Simulation summary

orthorhombic GeScBiTe$_{4}$ (F222, #22) was studied in hybrid DFT (HSE06), where its computed E$_{gap}$ equals 0.00 eV.
Experimentally, unstrained TiO2 (anatase, I41/amd) has a band gap of 3.3 eV (powder, UV-vis diffuse reflectance). Within PBE0, anatase TiO$_{2}$ (I4$_{1}$/amd, #141) (+1.5% shear deformation between [100] and [001]) is found to have a computed E$_{gap}$ of 4.38 eV.
Within DFT-PBE, trigonal ordered Ge$_{0.25}$Si$_{0.75}$O$_{2}$ (P3, #143) is found to have a computed E$_{gap}$ of 4.56 eV.
Within HSE06@PBE, tetragonal Mg$_{3}$F$_{2}$Br$_{4}$ (I4/mmm, #139) is found to have a computed E$_{gap}$ of 4.48 eV.
A sheet of GaS was studied in PBE0, where its computed E$_{gap}$ equals 3.87 eV.
monoclinic Ti$_{2}$W$_{2}$Cu intermetallic (Cm, #8) (+2% [010] uniaxial strain) was studied in LAK, where its computed E$_{gap}$ equals 0.00 eV.
In experiments on In0.75Ga0.25P (P63mc), the band gap is 1.6 eV (nanostructure, 10 K, photoluminescence assigned to band-to-band emission). Within HSEsol, cubic ordered In$_{0.75}$Ga$_{0.25}$P (I$\bar{4}$3m, #217) is found to have a computed E$_{gap}$ of 0.00 eV.
Within DFT-PBE, Zr3N2O3 (Cmc21) (+2.25% biaxial strain in the (001) plane, other dimensions held) is found to have a computed E$_{gap}$ of 2.75 eV.
tetragonal ordered Sr$_{0.5}$Ca$_{0.5}$TiO$_{3}$ (P4/mmm, #123) (cell parameters taken from SrCaHf$_{2}$O$_{6}$) was studied in PBE+U, where its computed E$_{gap}$ equals 1.92 eV.
Experiment gives SnS2 (P-3m1) a band gap of 2.21 eV (single crystal, grown by chemical vapor transport). Within hybrid DFT (HSE06), 2H-SnS2 (P-3m1) (-0.5% uniaxial strain along [1-100]) is found to have a computed E$_{gap}$ of 1.88 eV.
tetragonal ordered W$_{0.75}$Mo$_{0.25}$O$_{3}$ (P4/mmm, #123) (-1% [001] uniaxial strain) was studied in DFT-PBE, where its computed E$_{gap}$ equals 0.16 eV.
Within HSE06@PBE, rhombohedral ordered In$_{0.5}$Ga$_{0.5}$AlO$_{3}$ (R3, #146) (+1% [0001] uniaxial strain) is found to have a computed E$_{gap}$ of 4.96 eV.
Experimentally, ZnGeN2 (orthorhombic, Pna21) has a band gap of 3.3 eV. rhombohedral ZnGeN$_{2}$ (R$\bar{3}$m, #166) was studied in HSE06@PBE, where its computed E$_{gap}$ equals 1.88 eV.
Within MS2, hexagonal rubidium sodium beryllium fluoride RbNaBeF$_{4}$ (P6$_{3}$, #173) is found to have a computed E$_{gap}$ of 6.75 eV.
Within DFT-PBE, LaSiGeTaO8 (I-4m2) (+1.5% biaxial strain in the (100) plane, other dimensions held) is found to have a computed E$_{gap}$ of 2.89 eV.
CoSe (P63/mmc) (at 4 GPa) was studied in DFT (r2SCAN), where its computed E$_{gap}$ equals 0.00 eV.